Experimentally, GeS0.25Se0.75 (alloy, Pnma) has a band gap of 1.27 eV (nanostructure, diffuse reflectance). At the HSE06@PBE level, Ge4SSe3 [Pm] (-0.5% uniaxial deformation along [001]) shows a calculated band gap of 1.26 eV.
According to DFT-PBEsol, Pb5STe4 [I4/mmm] (at 2 GPa) has a calculated band gap of 0.18 eV.
Measurements on Ir (fcc, Fm-3m) find a band gap of 0 eV (a metal, no gap). At the LAK level, hcp Ir [P63/mmc] shows a calculated band gap of 0.00 eV.
At the HSE06@PBE level, WMoTe4 (tungsten molybdenum telluride) [P-6m2] ((0001) plane strained biaxially by +1.5%, remaining dimensions unchanged) shows a calculated band gap of 1.09 eV.
According to rev-vdW-DF2, WMo3Se4Te4 [Pm] ((001) plane strained biaxially by +2.25%) has a calculated band gap of 0.45 eV.
Measurements on unstrained ZnS (4H, P63mc) find a band gap of 3.85 eV. According to DFT-PBEsol, 4H-ZnS [P63mc] (+3.6% biaxial strain in the (0001) plane, other dimensions held) has a calculated band gap of 1.76 eV.
According to B3LYP, HgZn2SeTe2 [P3m1] has a calculated band gap of 0.82 eV.
According to mBJ, ScAgSe2 [R3m] has a calculated band gap of 1.43 eV.
When unstrained W (Im-3m) is measured, the band gap is 0 eV (a metal, no gap). At the DFT-PBEsol level, W (wolfram) ((110) plane strained biaxially by -1%) shows a calculated band gap of 0.00 eV.
As measured, TiZrO4 (alloy, Pbcn) has a band gap of 3.65 eV (diffuse reflectance at room temperature). According to DFT-HSE06, TiZrO4 (titanium zirconium oxide) [Cmmm] has a calculated band gap of 3.63 eV.
In experiments on SnO2 (Pbcn), the band gap is 3.74 eV (film, optical transmission). According to HSE03, alpha-PbO2-type tin(IV) oxide (-2.25% uniaxial deformation along [100]) has a calculated band gap of 2.86 eV.
According to DFT-HSE06, RbSrBr2I [P4/mmm] has a calculated band gap of 4.75 eV.
Experimentally, unstrained GaS (P63/mmc) has a band gap of 2.5 eV. According to PBE+D3, beta-gallium monosulfide [P63/mmc] ((0001) plane strained biaxially by +1.6%, remaining dimensions unchanged) has a calculated band gap of 1.29 eV.
Experimentally, unstrained NbO2 (I41/a) has a band gap of 0.88 eV. According to DFT-r2SCAN, NbO2 (niobium(IV) oxide) [C2/m] (-3% uniaxial deformation along [001]) has a calculated band gap of 0.00 eV.
According to HSE06@PBE, Sr2ZrSnO6 (strontium zirconium tin oxide) [P4/mbm] has a calculated band gap of 4.63 eV.
In the lab, PdCoO2 (R-3m) shows a band gap of 0 eV (delafossite, metallic, no gap). At the LAK level, PdCoO2 delafossite shows a calculated band gap of 0.00 eV.
At the DFT-HSE06 level, Hg4SSe3 [P3m1] ((0001) plane strained biaxially by -1.2%) shows a calculated band gap of 0.00 eV.
In the lab, unstrained SiC (4H, P63mc) shows a band gap of 3.26 eV (below 5 K). At the GFN1-xTB (tight binding) level, 4H-carborundum ((0001) plane strained biaxially by +4.5%, remaining dimensions unchanged) shows a calculated band gap of 2.39 eV.
At the DFT-PBEsol level, Si2GeSn [P3m1] (-0.8% uniaxial deformation along [11-20]) shows a calculated band gap of 0.00 eV.
At the PBE+D3(BJ) level, BiSbTe3 [P21/m] (remark: doubtful: the gap is so narrow that the bands may be crossed or inverted) shows a calculated band gap of 0.09 eV.
When unstrained CsSnBrI2 (phase not stated) is measured, the optical gap is 1.37 eV (Tauc plot). According to DFT-r2SCAN, CsSnBrI2 perovskite [P4/mmm] ((001) plane strained biaxially by -0.75%) has a calculated band gap of 0.44 eV.
According to r2SCAN+rVV10, Pb3Si5 (lead silicide) [Pmm2] has a calculated band gap of 0.00 eV.
According to PBE0@PBE, ZnSnO2 (zinc tin oxide) [P4mm] has a calculated band gap of 2.98 eV.
At the DFT-PBE level, calcite-type nitrate of soda ((0001) plane strained biaxially by +1.5%) shows a calculated band gap of 3.05 eV.
Measurements on unstrained In2S3 (β, I41/amd) find a band gap of 2.1 eV (indirect). At the rev-vdW-DF2 level, corundum-type indium sulphide ((10-10) plane strained biaxially by +1%) (remark: doubtful: the gap is so narrow that the bands may be crossed or inverted) shows a calculated band gap of 0.06 eV.
According to DFT-PBE, Ti2Co3Al3 intermetallic [P-4m2] ((001) plane strained biaxially by -1.5%) has a calculated band gap of 0.00 eV.
At the DFT-PBE level, ScGaAl2N4 (scandium gallium aluminum nitride) [P4mm] (-1% uniaxial deformation along [100]) shows a calculated band gap of 0.73 eV.
According to HSE06@PBE, TaNbO5 (tantalum niobium oxide) [Pmm2] ((100) plane strained biaxially by -1%) has a calculated band gap of 3.83 eV.
In experiments on YTaO4 (P2/c), the optical gap is 5.1 eV (at an unstated temperature, from absorption and luminescence, on a powder). At the HSE06@PBE level, M'-YTaO4 [P2/c] (-1.5% biaxial strain in the (100) plane) shows a calculated band gap of 5.90 eV.
Experiment gives unstrained PbSnF4 (fluorite, Fm-3m) a band gap of 3.5 eV (quenched to room temperature). According to DFT-r2SCAN, PbSnF4 (lead tin tetrafluoride) [C2221] ((010) plane strained biaxially by +2%, remaining dimensions unchanged) has a calculated band gap of 3.64 eV.
According to DFT-HSE06, Pb2HfTiO6 (lead hafnium titanium oxide) [Pmm2] has a calculated band gap of 3.48 eV.
At the DFT-PBE level, YSc2In2N5 (yttrium scandium indium nitride) [I4/mmm] shows a calculated band gap of 0.52 eV.